DFT results

formula & symmetry & case & functional & remark & result & experiment \\
\hline
kieserite-type H$_2$MnSeO$_5$ & - & neutral manganese vacancy defect (Vac$_{\mathrm{Mn}}$), 36 atoms per supercell & LDA & not the ground state & net spin moment of the cell 13 μB; largest spin moment on one atom 4.620 μB & - \\
Mg$_{15}$Bi & P$\bar{6}$m2 & - & GGA-PBEsol & - & density of states within about 0.4 eV of the Fermi level 0.444 states/eV per atom & - \\
PtSbSe & P3m1 & germanium-on-antimony substitution (Ge$_{\mathrm{Sb}}$), sublattice concentration 1/9 & r²SCAN & - & lattice constant a 3.912 Å; lattice constant c 4.985 Å; mean distance from the doped site to its 3 nearest neighbours 2.419 Å; change in volume per atom -0.196 % & - \\
BaMg2S3 & Immm & (010) surface, 12.9 Å film & GAM & doubtful: it includes the strain energy of another functional's geometry & surface energy 0.37 J/m2 & - \\
Pd$_8$In$_2$Bi & P4/mmm & neutral antisite bismuth on the palladium sublattice (Bi$_{\mathrm{Pd}}$) (site 1 of 3), 33 atoms per supercell & vdW-DF2 & - & density of states within about 0.4 eV of the Fermi level 0.311 states/eV per atom & - \\
Sr$_2$Pt$_2$In & C2/c & - & GGA-PBEsol & - & volume 24.5 Å³/atom & volume 24.86 Å³/atom (diffraction) \\
Mg$_4$GaSn$_5$ & P4/mmm & (101) facet, 9.9 Å slab & r²SCAN+rVV10 & - & work function 3.84 eV & - \\
L12 Au$_3$Cu & - & germanium-on-gold substitution (Ge$_{\mathrm{Au}}$), sublattice concentration 1/24 & r²SCAN+D3(BJ)-ATM & - & density of states within about 0.4 eV of the Fermi level 0.298 states/eV per atom & - \\
KTlTe$_2$ & I4/mcm & arsenic-on-tellurium substitution (As$_{\mathrm{Te}}$), sublattice concentration 1/16 & HSE & - & calculated widest gap near the Fermi level 0.862 eV; calculated gap between filled and empty levels 0.862 eV; net spin moment of the cell 1 μB; largest spin moment on one atom 0.393 μB & - \\
Ti$_2$FeCoSb$_2$ & I$\bar{4}$2d & (110) facet, 8.3 Å slab & r²SCAN & doubtful & ionization energy 4.26 eV & - \\
CuCo$_2$As$_2$O$_8$ & P$\bar{1}$ & antimony-on-arsenic substitution (Sb$_{\mathrm{As}}$), sublattice concentration 1/8 & HSE & doubtful: it includes the strain energy of another functional's geometry & substitution energy 1.14 eV & - \\
Ce$_6$Ge$_3$Br$_4$Cl$_2$ & C2/m & - & r²SCAN+D3(BJ) & - & formation energy -1.70 eV/atom & - \\